DFT results

At the optB88-vdW//rev-vdW-DF2 level, hexagonal NbI3 (space group P63/mcm) (remark: not checked against measurements; has imaginary modes; open d shells are described poorly without a U) shows a ΔE_f (from solid Nb and I₂ gas) of -0.81 eV/atom. At the r2SCAN+rVV10 on rescaled r2SCAN geometries level, cubic RhAl (space group Pm-3m) shows a ΔE_f of -1.16 eV/atom. When RhAl (Pm-3m) is measured, the formation enthalpy is -212.7 kJ/mol, or -1.102 eV/atom (powder, direct synthesis calorimetry). At the optB88-vdW//rev-vdW-DF2 level, α-quartz SiO2 (space group P3221) (remark: not checked against measurements) shows a ΔE_f of -2.96 eV/atom. Experimentally, SiO2 (P3221) has a formation enthalpy of -217 kcal/mol (α-quartz, 298 K). According to rev-vdW-DF2, monoclinic AlCl3 (space group C2/m) (remark: not checked against measurements) has a ΔE_f of -1.71 eV/atom. Measurements on AlCl3 (C2/m) find a formation enthalpy of -704.3 kJ/mol (298.15 K, evaluated thermochemical table). According to optB88-vdW//rev-vdW-DF2, orthorhombic Ti7Cl16 (space group Pnnm) (remark: not checked against measurements; open d shells are described poorly without a U) has a ΔE_f of -1.82 eV/atom.